Formula; Space group; System; Theory; Remark; Result; observed
orthorhombic CoWSi; Pnma, No. 62; -; r²SCAN; -; bulk modulus B0 274 GPa; -
epsilon-NiIn; P6/mmm; -; r²SCAN; -; "modulus of rigidity (G) 59 GPa; Young's modulus (Y) 151 GPa"; -
orthorhombic ZnCd2S3; Imm2, No. 44; -; evGW0; -; calculated energy gap 2.78 eV; -
cubic AlOs; Pm-3m, No. 221; -; r2SCAN-L; -; ΔHf -0.41 eV atom⁻¹; formation enthalpy = -77 kJ/mol, or -0.399 eV/atom (powder, direct synthesis calorimetry)
orthorhombic NbHfB2 (015) surface; Amm2, No. 38; -; r2SCAN+rVV10; -; surface energy σ 3.30 J/m²; -
tetragonal SnAlAgS4; I-4, No. 82; -; HSE; -; calculated energy gap 2.75 eV; -
cubic SnRu2Sc; Fm-3m, No. 225; -; r2SCAN+rVV10; -; magnetization M 0.00 μB per atom; -
tetragonal Al5Cu2Hf; I4/mmm, No. 139; -; r²SCAN; -; atomic volume 14.8 Å³ per atom; -
orthorhombic Ni7Y3Ge4; Immm, No. 71; -; r²SCAN; -; ΔHf -0.56 eV atom⁻¹; -
tetragonal Cu2BaAs2; I4/mmm, No. 139; -; r²SCAN; -; magnetization M 0.00 μB per atom; -
AgCd2GaSe4; Cm; -; HSE; -; "Nv*K* for holes (HSE06) 2.1; smallest principal hole effective mass (HSE06) 0.21 m₀; largest principal hole effective mass (HSE06) 4.01 m₀; min[E_VB1(k) − E_VB2(k)] for the top two valence bands near the VBM (HSE06) 0.23 eV; assured hole complexity factor calculated with the HSE06 hybrid functional 2.1; assured m*_DOS,h (HSE06) 0.86 m₀"; -
rhombohedral Pd3S2 (10-11) surface; R32, No. 155; -; RPA, on RPBE's structures; -; ΔE_H* (RPA) 0.32 eV; -
Li2NiSiO4; Pmn21; -; r²SCAN; -; ΔHf -2.30 eV atom⁻¹; -
monoclinic SnCdAg2SeS3; Cm, No. 8; -; HSE; -; calculated minimum direct band gap 1.13 eV; -
monoclinic SrSiP2; C2/c, No. 15; -; r²SCAN; -; "ρ_calc 3.20 g/cm³; decomposition energy (negative if stable) -11 meV per atom; cohesive energy per atom 4.15 eV atom⁻¹"; -
triclinic Mo7RhSe16; P1, No. 1; -; r2SCAN+rVV10; the magnetic order is undecided; magnetization M 0.04 μB per atom; -
wurtzite InN (10-10) surface; -; -; r2SCAN+rVV10; -; IP 5.27 eV; -
orthorhombic In2Ag2Sr (111) surface; Pnma, No. 62; -; r²SCAN; -; work function Φ 3.46 eV; -
Ca11Mg(O2)6F12; P1; -; r²SCAN; -; atomic volume 12.8 Å³ per atom; -
trigonal ZrGe2O6; P-31m, No. 162; -; r²SCAN; -; ΔHf -2.44 eV atom⁻¹; -
Sm4Cu5P7; I-42m; -; HSE; 4f levels left out; calculated energy gap 0.00 eV; -
ZnBe3Te4; I-42m; -; HSE; -; magnetization M 0.00 μB per atom; -
monoclinic SnCu2SeS2; Cc, No. 9; -; the study of doping limits (r2SCAN+rVV10, against HSE06's band edges); -; "lowest Fermi level attainable by p-type doping, referenced to the VBM -0.51 eV; n-type pinning energy below the CBM -0.34 eV"; -
monoclinic Na2K4Si6O15; C2/c, No. 15; neutral point defect V_O; r²SCAN; -; net moment change per monovacancy (ΔM_vac) 0.00 μB; -
rhombohedral ZnRh4Sc3; R-3m, No. 166; -; r²SCAN; -; atomic volume 15.6 Å³ per atom; -
orthorhombic WZn3N4; Pmn2_1, No. 31; -; r2SCAN, averaged at 300 K, over all directions; -; avg. mh* 1.55 m₀; -
cubic BaGeSi; P2_13, No. 198; -; r²SCAN; -; magnetization M 0.00 μB per atom; -
orthorhombic MgH2; Pbca, No. 61; -; r2SCAN+rVV10; -; "ρ_calc 1.64 g/cm³; decomposition energy (negative if stable) 42 meV per atom; cohesive energy per atom 2.40 eV atom⁻¹"; MgH2 (P42/mnm): density = 1.45 g/cm³, cohesive energy = 658.3 kJ/mol (298.15 K, atomisation enthalpy at 298 K)
monoclinic Ti2Fe4O9; C2/c, No. 15; -; r2SCAN+U; -; atomic volume 10.5 Å³ per atom; -
Sc2IrO6; P321; -; r²SCAN; -; atomic volume 11.7 Å³ per atom; -
cubic GaY3N; Pm-3m, No. 221; -; GGA-PBEsol; -; ΔHf -1.09 eV atom⁻¹; -
monoclinic ZnBaB2O5; C2, No. 5; -; a fit to the RPA's screening (on r2SCAN's bands); -; range-separation parameter μ 1.41 Å⁻¹; -